First-principles data

ZnO (No. 216) (pressure: 3 GPa) was studied in PBEsol, where its elastic stiffness coefficient c$_{44}$ equals 59.93 GPa, its polycrystalline Poisson's ratio ν (Hill average) equals 0.395, its longitudinal sound speed in the polycrystalline material equals 5.970 km/s, its v$_t$ (polycrystal) equals 2.487 km/s and its Debye temperature derived from elastic moduli equals 370.4 K. Experimentally, ZnO (P63mc) at ambient pressure has a Poisson's ratio of 0.348 (ceramic, 298 K, 1.8% porosity), a longitudinal speed of sound of 6.4 km/s (300 K), a transverse speed of sound of 2835 m/s (ceramic, microwave sintered, extrapolated to zero porosity, ultrasonic velocity) and a Debye temperature of 440 K (calorimetric, adiabatic calorimetry below 20 K). SnS$_2$ (No. 122) was studied in PBEsol (remark: doubtful), where its lattice parameter a equals 5.739 Å. HfNbSi$_2$ (No. 123) was studied in PBEsol, where its minimum optical phonon frequency ω$_{min}$ at the Γ point (imaginary modes negative) equals 80.65 1/cm, its phonon resistivity ρ$_{ph}$ perpendicular to c at room temperature equals 62.55 micro-ohm cm, its phonon contribution to the c-axis resistivity at room temperature equals 46.60 micro-ohm cm, its λ$_{ep}$ equals 0.984 and its electron mean free path λ (300 K) equals 2.370 nm. TiHfCN (P4/mmm) was studied in SevenNet-0 (machine-learned potential), where its B$_0$ equals 271 GPa. Within PBEsol, rocksalt CaSe is found to have a theoretical density of 3.914 g/cm^3, an average distance from each atom to its closest neighbor of 2.934 Å, a lattice parameter a of 5.868 Å and an average nearest-neighbor distance at the 6-coordinate Ca site of 2.934 Å. When CaSe (Fm-3m) is measured, the density is 3.82 g/cm³ and a = 5.91 Å (rocksalt). Within optB88-vdW, TiAgIn$_2$ (No. 156) is found to have a V/N of 21.3 Å3/atom. rocksalt LiCl was studied in PBEsol (remark: without LO-TO splitting), where its ω$_{max}$(Γ) equals 207 1/cm. In experiments on LiCl (Fm-3m), the highest zone-centre phonon is 201 cm⁻¹ (film, far-infrared transmission). w-BN (No. 186) (pressure: 8 GPa) was studied in PBEsol, where its V/N equals 5.8 Å3/atom. In the lab, BN (F-43m) at ambient pressure shows a volume of 5.91 Å³/atom (diffraction).